Simulation summary

ZnSnCl$_{6}$ [R$\bar{3}$], biaxial ε$_{∥}$ = +3%, (0001) plane by hybrid DFT (HSE06) -> mean atomic volume 25 Å3/atom
BeHg$_{4}$Se$_{5}$ [I$\bar{4}$], biaxial ε$_{∥}$ = -1.6%, (100) plane by DFT (r2SCAN) -> mean atomic volume 26 Å3/atom
Ba$_{3}$In$_{2}$Se$_{6}$ [I4/mmm] by vdW-DF-C09 -> mean atomic volume 32 Å3/atom
La$_{4}$Pt$_{2}$Pd$_{2}$As$_{3}$P [C2], biaxial ε$_{∥}$ = -1%, (001) plane by MACE-MPA-0 (machine-learned potential) -> mean atomic volume 22 Å3/atom
EuAg2Si2 [I4/mmm], -1.6% biaxial strain in the (110) plane by PET-OMat-S (machine-learned potential) -> mean atomic volume 19 Å3/atom; vs experiment: unstrained EuAg2Si2 (I4/mmm): volume = 19.37 Å³/atom (diffraction)
NbTa4PtAl2 [Pm] by r²SCAN+SOC -> mean atomic volume 17 Å3/atom
LaGa$_{6}$Al [P4/mmm] by PET-OMat-S (machine-learned potential) -> mean atomic volume 21 Å3/atom
Pb$_{5}$MgSe$_{3}$Te$_{3}$ [P3m1] by MACE-MPA-0 (machine-learned potential) -> mean atomic volume 31 Å3/atom
Rh4CoNiAl6 [C2/m] by DFT-PBEsol -> mean atomic volume 13 Å3/atom
SrAg$_{2}$Ga$_{3}$ [P6/mmm] by TPSS -> mean atomic volume 20 Å3/atom
CdSn3S4 [R-3m] by DFT-PBEsol -> mean atomic volume 23 Å3/atom
In2Ga2SeTe3 [R3m], -3.6% biaxial strain in the (0001) plane by DFT (r2SCAN) -> mean atomic volume 26 Å3/atom